First-principles data

At the HSE06@PBE level, the (110) surface of zinc-blende GaAs [F-43m] (12.2 Å film) shows an ionization energy of 5.27 eV. When it is measured, the ionisation energy is 5.47 eV (single crystal, (110) face, cleaved surface, photoelectric yield spectra).

According to HSE06+D3(BJ), a (110) slab of AlAs (≈10-Å-thick layer) has an ionization energy of 5.79 eV.

According to HSE03, a (111)-oriented surface of Cu2O [Pn-3m, No. 224] (slab thickness = 7.3 Å) (remark: doubtful: the step to a band edge, which was taken from another method's bands, may not hold here) has an ionization energy of 5.57 eV. As measured, it has an ionisation energy of 5.54 eV (cuprite, simple cubic, (111) face, 300 K, photoemission with 6 eV laser light).

At the rev-vdW-DF2 level, an isolated sheet of SnPtSe4 [P2/m, No. 10] (2L) shows an ionization energy of 5.48 eV.

According to DFT (PBE), a (11-20)-oriented surface of K4ZnP2 [R-3m, No. 166] (slab thickness = 5.7 Å) has an ionization energy of 2.10 eV.

At the r2SCAN+rVV10 level, the (001) surface of rock-salt MgS [Fm-3m] (7.8 Å film) shows an ionization energy of 5.86 eV.

According to DFT (PBE), a (010)-oriented surface of monoclinic Sr2ZnWO6 (slab thickness = 11.4 Å) has an ionization energy of 5.74 eV.

At the hybrid DFT (HSE06) level, a sheet of HfS2 shows an ionization energy of 6.88 eV.

At the DFT (PBEsol) level, a (100)-oriented surface of Pb3CdTe4 [C2/m, No. 12] (slab thickness = 7.3 Å) shows an ionization energy of 4.23 eV.

At the HSE06@PBE level, an isolated sheet of SnGeSb4Se8 [Cm, No. 8] (1-layer slab) (remark: doubtful: the step to a band edge, which was taken from another method's bands, may not hold here) shows an ionization energy of 4.91 eV.

At the PBE0@PBE level, the (100) surface of ZrO2 [Pca21] (5.3 Å film) shows an ionization energy of 8.94 eV.

At the DFT (PBEsol) level, the (001) surface of strontianite (SrCO3) [Pnma] (12.6 Å film) shows an ionization energy of 4.49 eV.